Calculated properties

[SevenNet-0 (machine-learned potential)] MoSSe, sheet (remark: without LO-TO splitting): maximum zone-center phonon frequency (no LO-TO splitting) = 422 cm⁻¹
[HSE06@PBE] Zr4HfO10 (I4/m, No. 87), +0.75% biaxial strain in the (001) plane: calculated smallest direct gap = 5.549 eV
[MEAM (force field)] Co7Mn (P4/mmm, No. 123), +2% biaxial strain in the (110) plane: volume per atom = 11.4 Å³/atom
[GFN1-xTB (tight binding)] HfSi5N8 (R-3m, No. 166): volume per atom = 9.4 Å³/atom
[GGA-PBE] GaSb, +2% uniaxial strain along [110]: volume per atom = 30.3 Å³/atom
[PET-OMAD-S (machine-learned potential)] LiNaC2 (Imm2, No. 44), +3% biaxial strain in the (010) plane, other dimensions held: minimum optical phonon frequency ω_min at the Γ point (imaginary modes negative) = 154.2 cm⁻¹
[GFN1-xTB (tight binding)] HfTi3O8 (P-4m2): volume per atom = 10.8 Å³/atom
[GGA-PBE] SrPSe3 (P21/c), +1.5% biaxial strain in the (001) plane, other dimensions held: average nearest-neighbor distance = 2.415 angstrom, smallest first-neighbour distance of strontium = 3.226 angstrom, longest Sr–neighbour distance in the first coordination sphere = 3.400 angstrom
[r²SCAN] Ti2NbTa2C5 (Imm2): a = 3.127 angstrom, unit-cell parameter b = 4.428 angstrom, lattice constant c = 15.60 angstrom, crystal density = 9.384 g/cm³, average nearest-neighbor distance = 2.194 angstrom
[r²SCAN] ZrSSe (P3m1, No. 156): calculated energy gap = 0.72 eV; vs experiment: ZrSSe (alloy, P-3m1): band gap 1.32 eV (optical absorption)
[DFT-LDA] Al3InZn2O8 (Cm, No. 8): electron band mass = 0.29 m_e
[DFT-LDA] MgGaP2C2 (Pmm2) (remark: doubtful): N(E) within ~0.2 eV of EF = 0.266 states/eV per atom
[GGA-PBE] Zn2CdS3 (P3m1, No. 156), -2.4% uniaxial strain along [1-100]: electron band mass = 0.15 m_e
[PBE+D3(BJ)] HgCdCl4 (P-4m2, No. 115) (remark: doubtful: the cell is unstable against strain in DFT): C11 = 40.69 GPa, C12 = 36.45 GPa, C13 = 22.18 GPa, C33 = 15.47 GPa, C44 = -23.86 GPa
[GGA-PBE] AlHf6BSb (P-6, No. 174): N(E) within ~0.2 eV of EF = 0.457 states/eV per atom
[HSE] ZnSiP2 (Ama2) (remark: doubtful: it includes the strain energy of another functional's geometry): energy relative to the ordered I-42d structure = 77.06 meV per atom